First-principles data

Crystal & Space group & Method & Cell volume per atom [Å³/atom] & lab value \\
\hline
cubic Fe₂MnSi & Fm3̄m, No. 225 & HSEsol & 12 & volume 10.92 Å³/atom (diffraction) \\
skutterudite rhodium triarsenide & - & AM05 & 19 & volume 18.86 Å³/atom (diffraction) \\